Crystal  Space group  System  Theory  Remark  Result  expt.
CuPt-type In0.5Ga0.5As  -  -  CHGNet 0.3.0 (machine-learned potential)  without LO-TO splitting  highest Γ-point phonon frequency 143 cm^-1  -
Sr2RuNbO6  I4/m  -  SevenNet-l3i5 (machine-learned potential)  -  volume per atom 13.1 Å³/atom  -
TiFe2Co2Ni7  P-4m2  on the lattice of MnFe2Co2Ni7  GGA-PBEsol  -  net magnetization 0.91 μB/atom  -
PdAg7  Pmm2  -  EAM (force field)  -  volume per atom 16.8 Å³/atom  -
Sr2HfPbO6  Fm-3m  -  r²SCAN  doubtful  average electron effective mass 0.35 m0  -
ordered Cd0.5Hg0.5Se  P3m1  +1.5% uniaxial strain along [1-100]  Stillinger-Weber (force field)  -  E_strain 1.280 meV/atom; stress along the uniaxial loading direction (positive for tension) 0.983 GPa  -
Zn6SnO8  Fm-3m  -  r²SCAN  -  heat of formation -1.54 eV per atom  -
Nb2CN  P4/mmm  +2.25% shear strain between [110] and [001]  LAK  doubtful: the differences between the cells may be largely numerical noise or rounding  density of states N(E) averaged over approximately E_F ± 0.2 eV 0.458 states/eV per atom  -
SnGeTe2  Cm  -0.5% biaxial strain in the (100) plane  GGA-PBEsol  -  E_strain 0.729 meV/atom; mean in-plane stress (negative in compression) -0.410 GPa  -
ordered Mg0.5Zn0.5O  Cm  Cm order with 50% unlike pairs  rigid-ion Morse (force field)  -  relative energy vs. the Cm ordering with 56% heteroatomic pairs 0.294 meV/atom  -
Hf4Ti2C3N3  Pm  -  PET-OMAD-S (machine-learned potential)  without LO-TO splitting  highest Γ-point phonon frequency 705 cm^-1  -
Hf2TiNiSi8  Pm  +4.5% biaxial strain in the (001) plane  PET-OMat-S (machine-learned potential)  -  volume per atom 15.9 Å³/atom  -
CaMg2Al2  Cm  -  PET-OMat-S (machine-learned potential)  -  heat of formation -0.07 eV per atom  -
1T-tantalum(IV) selenide  -  +2% biaxial strain in the (0001) plane  GGA-PBEsol  -  density of states N(E) averaged over approximately E_F ± 0.2 eV 0.566 states/eV per atom; Fermi velocity averaged over the Fermi surface 4.853 10⁵ m/s  -
HfZrTi2Si4  Pm  +1.2% biaxial strain in the (001) plane  GGA-PBE  -  density of states N(E) averaged over approximately E_F ± 0.2 eV 0.293 states/eV per atom; E_strain 3.865 meV/atom; mean in-plane stress (negative in compression) 3.112 GPa  -
L12-ordered Fe3Pt  -  -1% biaxial strain in the (001) plane  r²SCAN  -  net magnetization 2.36 μB/atom  unstrained Fe3Pt (Cu3Au (L1_2) type, ordered, Pm-3m): saturation moment per atom 2.2 μB (extrapolated to 0 K, magnetization)
CsTlClF2  Imm2  -  r²SCAN+D3(BJ)  -  heat of formation -2.17 eV per atom  -
ordered Sn0.25Ge0.5625Si0.1875  Cm  -1% biaxial strain in the (100) plane  TPSS  -  volume per atom 25.3 Å³/atom  -
rutile niobium(IV) oxide  -  -  r²SCAN  doubtful: it includes the strain energy of another functional's geometry  heat of formation -2.74 eV per atom  formation enthalpy -190.9 kcal/mol (tetragonal, TiO2 type, 298 K)
rhombohedral bismuth iron oxide  R3c  at 1.5 GPa  r²SCAN  -  net magnetization 0.00 μB/atom  BiFeO3 (perovskite): saturation moment per atom 0.01 μB (in a saturating field, 5 K, weak ferromagnetism of canted antiferromagnet, epitaxial film, SQUID magnetometry)
ordered Si0.5Ge0.5  P3m1  at 2 GPa  Tersoff (force field)  -  volume per atom 20.8 Å³/atom  -
CuInAg  I4mm  -  rev-vdW-DF2  -  density of states N(E) averaged over approximately E_F ± 0.2 eV 0.262 states/eV per atom  -
WPBr  P-6m2  -  LDA  -  density of states N(E) averaged over approximately E_F ± 0.2 eV 0.807 states/eV per atom  -
ordered ReS0.5Se1.5  -  2D sheet  LDA (VWN)  -  theoretical band gap 0.00 eV  -
Fe6GeO8  Cc  -  PBE+U  -  volume per atom 16.9 Å³/atom  -
PbBaZr2O6  P4/mmm  -  GGA-PBEsol  -  volume per atom 14.4 Å³/atom  -
face-centered cubic columbium  -  -  GGA-PBE  -  volume per atom 18.9 Å³/atom  Nb (Im-3m): volume 17.98 Å³/atom (diffraction)
cubic NdNiO3  -  at 3 GPa  SevenNet-l3i5 (machine-learned potential)  -  volume per atom 11.0 Å³/atom  NdNiO3 (Pnma) at ambient pressure: volume 11.02 Å³/atom (diffraction)
WSeTe  P-3m1  P-3m1 order with 25% unlike pairs  PET-OMat-S+D3(BJ) (machine-learned potential)  -  volume per atom 22.2 Å³/atom  -
YScAlN3  P3m1  -  PET-OMat-S (machine-learned potential)  -  volume per atom 11.5 Å³/atom  -
NbWTi2O8  Immm  +3% uniaxial strain along [100]  GGA-PBEsol  -  volume per atom 11.0 Å³/atom  -
HfGeSiO6  P2  -  HSE06@PBE  -  theoretical smallest direct gap 6.402 eV  -